DFT-r2SCAN run on Mn3Ge (Pm-3m), -3% strain applied along the [001] axis finished: D(E) averaged from about 0.2 eV below to about 0.2 eV above EF = 0.644 states/eV per atom, mean Fermi speed = 2.480 10⁵ m/s, spin polarization ratio near the Fermi energy = -29.92 %, largest atomic spin magnetic moment = 3.045 Bohr magnetons [experiment: Mn3Ge (P63/mmc): ordered moment 2.2 μB (for Mn, give or take 0.1, at 10 K, by polarised neutron diffraction, on a single crystal)]
DFT-PBEsol run on Si2SO3 (C2), C2 ordering, 38% unlike pairs finished: ΔHf = -2.3 eV/atom
PET-OMat-S (machine-learned potential) run on Au2Ca (P6/mmm) finished: ΔHf = -0.7 eV/atom
DFT-HSE06 run on BiSm2O2 (I4/mmm) finished: net spin moment = 2.0 μ_B/atom
PET-OMat-S (machine-learned potential) run on Ni3Co3FeMn (P4mm) finished: ΔHf = 0.0 eV/atom
DFT-r2SCAN run on TaCsN2O8 (C2/m) (remark: doubtful) finished: average electron effective mass = 1.05 mₑ
DFT-HSE06 run on SrNaSb (P63/mmc), +0.5% strain applied along the [1-100] axis finished: lattice parameter a = 5.667 Å, lattice parameter c = 6.906 Å, crystal density = 4.036 g cm⁻³, average distance from each atom to its closest neighbor = 3.326 Å, shortest Sb nearest-neighbour distance = 3.263 Å, first-shell Sb bond distance (max.) = 3.722 Å
r2SCAN+D3(BJ) run on Mo3TiS2Se4Te2 (P3m1) finished: ΔHf = -0.7 eV/atom
HSEsol run on fluorite-type Al2Au, +2% biaxial strain parallel to (111) finished: calculated band gap Eg = 0.0 eV [experiment: unstrained Al2Au (Fm-3m): band gap 0 eV (a metal, no gap)]
DFT-r2SCAN run on Ba2TaSnO6 (P4/mmm) finished: bulk modulus B0 = 131 GPa
DFT-r2SCAN run on Cs2Se5 (C2/m) finished: atomic volume = 35 Å^3/atom
DFT-r2SCAN run on V2Ti3 (R-3m) finished: D(E) averaged from about 0.2 eV below to about 0.2 eV above EF = 1.518 states/eV per atom
optB86b-vdW run on Ca3ZnO (Pm-3m) finished: atomic volume = 22 Å^3/atom
DFT (LDA) run on Al5N3PAs (R3m) finished: D(E) averaged from about 0.2 eV below to about 0.2 eV above EF = 0.129 states/eV per atom
r2SCAN+D3(BJ) run on Sb2Se3 (P-3m1) finished: shear modulus (VRH average) = 17.19 GPa, E_Hill = 44.23 GPa, elastic stiffness c11 = 84.12 GPa, elastic stiffness c12 = 28.07 GPa, elastic stiffness c13 = 17.24 GPa
PET-OMAD-S+D3(BJ) (machine-learned potential) run on HgCd6S7 (R3m) finished: elastic stiffness c44 = 13.12 GPa, ν (Hill average) = 0.392, aggregate compressional wave velocity VP = 3.963 km s⁻¹, transverse sound velocity vt of the polycrystalline aggregate = 1.672 km s⁻¹, Debye temperature from elastic constants = 194.8 K